First-principles data

When SrNiGe2 (space group R-3m) is calculated with DFT-PBEsol, the phonon-limited basal-plane resistivity at 300 K is 14.08 μΩ·cm, the e-ph resistivity at 300 K (I ∥ c) is 27.57 μΩ·cm, the electron-phonon coupling constant λ is 0.304 and the electron mean free path at 300 K is 10.20 nm.
We ran DFT-r2SCAN on GaAl3P2Sb2 (space group P-4m2) (+1% uniaxial strain along [001]) and found that its computed lowest direct bandgap is 1.133 eV.
Measurements on unstrained AgIn2 (I4/mcm) find a volume of 22.17 Å³/atom (diffraction). We ran DFT-r2SCAN on φ-AgIn2 (biaxial ε_∥ = -3%, (001) plane) and found that its mean atomic volume is 22 Å^3/atom.
We ran mBJ on HfSnO4 (space group Cmmm) (at a pressure of 2.5 GPa) and found that its computed lowest direct bandgap is 4.075 eV.
When Sr2Mg3O5 (space group Immm) (-0.8% [001] uniaxial strain) is calculated with HISS, the computed energy band gap is 4.2 eV.
When Ru3HgSiGe (space group I4/mmm) is calculated with BEEF-vdW, the computed energy band gap is 0.0 eV.
When InF (space group I4/mmm) is calculated with rVV10, the mean atomic volume is 24 Å^3/atom.
When Pb4Cd2S3Se3 (space group C2/m) (+2.25% uniaxial strain along [010], other dimensions held) is calculated with DFT-r2SCAN (remark: without LO-TO splitting), the ω_max(Γ) is 203 cm-1.
When TaVIr6Al4 (space group I4/mmm) (+1.2% [001] uniaxial strain) is calculated with DFT (LDA), the DOS near E_F (about ±0.4 eV) is 0.377 states/eV per atom.
When BTe (space group Fmm2) is calculated with DD-RSH-CAM, the computed energy band gap is 2.0 eV.
When TaZrMo2P4 (space group Pmm2) is calculated with PET-OMAD-S (machine-learned potential), the shear modulus (VRH average) is 109.0 GPa, the polycrystalline Young's modulus (Hill) is 274.1 GPa, the Poisson's ratio from the Hill-averaged bulk and shear moduli is 0.257, the polycrystalline longitudinal elastic wave velocity v_l is 6.473 km s⁻¹, the S-wave velocity of the polycrystalline material is 3.704 km s⁻¹ and the Debye temperature from elastic wave velocities is 493.0 K.
We ran DFT-HSE06 on Ba3SrPt2I2 (space group Pm) and found that its DOS near E_F (about ±0.4 eV) is 0.404 states/eV per atom and its ΔH_mix relative to Sr2PtI (P21/m) and Ba2PtI (P21/m) is -7.998 meV/atom.